formula	space group	system	functional	result	experiment
DyNaS2	#166	-1% biaxial strain in the (11-20) plane	MS1	highest spin moment of any atom 4.761 Bohr magnetons	-
Ge6SiC	#160	-1% uniaxial strain along [0001]	HSE06	calculated energy gap 0.00 eV	-
ZrRb2I6	#225	-	PET-MAD-S 1.6 (machine-learned potential)	longitudinal acoustic velocity (polycrystalline average) 1.863 km s⁻¹; S-wave velocity of the polycrystalline material 0.863 km s⁻¹; Debye characteristic temperature from elastic data 82.24 K	-
Ga2TeSe	#187	-	DD-RSH-CAM	calculated energy gap 1.24 eV	GaTe0.5Se0.5 (alloy, monoclinic, C2/m): band gap 1.8 eV (nanostructure, photoluminescence)
NiAl	Pmmn	-	r2SCAN	near-Fermi-level density of states (DOS, window half-width ≈ 0.2 eV) 0.562 states/eV per atom; average electron speed at the Fermi level 4.951 10⁵ m/s	-
CuAgF6	#148	-	PBEsol	G_Hill 22.85 GPa; VRH-averaged elastic modulus E 52.51 GPa; elastic constant C11 49.88 GPa; elastic constant C12 -6.61 GPa; elastic constant C13 24.20 GPa; elastic constant C33 72.15 GPa	-
Pb4S2SeTe	#119	at 1.5 GPa	HSE06	calculated energy gap 0.45 eV	-
AlIn2GaO6	P-6m2	-	PET-OMat-S (machine-learned potential)	G_Hill 80.10 GPa; VRH-averaged elastic modulus E 208.3 GPa; elastic constant C11 268.1 GPa; elastic constant C12 134.0 GPa; elastic constant C13 121.1 GPa; elastic constant C33 274.4 GPa	-